Simulation summary

With HISS, we obtain for wurtzite OZn (+1% uniaxial strain along [1-100]) (remark: without LO-TO splitting) a highest Γ-point phonon frequency of 573 cm^-1. Experimentally, OZn (P63mc) has a highest zone-centre phonon of 552 cm⁻¹ (the silent B1 mode, at 10 K, by inelastic neutron scattering, on a single crystal). Calculations on O12Sc6W (space group R-3) (+3.6% shear strain between [1-100] and [0001]) with HSE06 (remark: without LO-TO splitting) yield a highest Γ-point phonon frequency of 861 cm^-1. Calculations on Br2Cl2GeNa2 (space group Cmmm) (+1% uniaxial strain along [010]) with r2SCAN (remark: without LO-TO splitting) yield a highest Γ-point phonon frequency of 210 cm^-1. Calculations on AlIn3NSb3 (space group Amm2) (+3% shear strain between [010] and [001]) with PET-OMAD-S (machine-learned potential) (remark: without LO-TO splitting) yield a highest Γ-point phonon frequency of 447 cm^-1. Calculations on HfMgPt2Sr (space group I-4m2) with MACE-MPA-0 (machine-learned potential) (remark: without LO-TO splitting) yield a highest Γ-point phonon frequency of 262 cm^-1. Calculations on Hf2SnTa (space group Cmcm) with PBEsol (remark: without LO-TO splitting) yield a highest Γ-point phonon frequency of 200 cm^-1. With PET-OMAD-S (machine-learned potential), we obtain for Ba3SSe2 (space group Immm) (remark: without LO-TO splitting) a highest Γ-point phonon frequency of 173 cm^-1. With PBEsol, we obtain for Ag3CuCl4 (space group I-42m) (+1.2% biaxial strain in the (100) plane) (remark: without LO-TO splitting) a highest Γ-point phonon frequency of 241 cm^-1. Calculations on ordered CdS0.75Te0.125Se0.125 (space group Pm) with PBEsol (remark: without LO-TO splitting) yield a highest Γ-point phonon frequency of 288 cm^-1. With HSE06, we obtain for BeCd3SeTe3 (space group Pmm2) (on the lattice of Hg3BeSeTe3) (remark: without LO-TO splitting) a highest Γ-point phonon frequency of 446 cm^-1. With PET-MAD-S 1.6+D3(BJ) (machine-learned potential), we obtain for AgCuGeHgSe4 (space group I-4) (-1% biaxial strain in the (100) plane) (remark: without LO-TO splitting) a highest Γ-point phonon frequency of 257 cm^-1. Calculations on BeCd4S2Se3 (space group Imm2) with PBEsol (remark: without LO-TO splitting) yield a highest Γ-point phonon frequency of 470 cm^-1. Calculations on As4B4InN (space group R3m) (-1.2% biaxial strain in the (10-10) plane) with MACE-MPA-0 (machine-learned potential) (remark: without LO-TO splitting) yield a highest Γ-point phonon frequency of 643 cm^-1. With PET-OMAD-S (machine-learned potential), we obtain for ordered AlP0.75As0.25 (space group R-3m) (remark: without LO-TO splitting) a highest Γ-point phonon frequency of 332 cm^-1. Calculations on PtRh2Ru (space group I-4m2) with HSE06 (remark: without LO-TO splitting) yield a highest Γ-point phonon frequency of 221 cm^-1. Calculations on ordered Mg0.4Zn0.6S0.8Te0.2 (space group R3m) (+0.75% biaxial strain in the (0001) plane) with SevenNet-0 (machine-learned potential) (remark: without LO-TO splitting) yield a highest Γ-point phonon frequency of 370 cm^-1.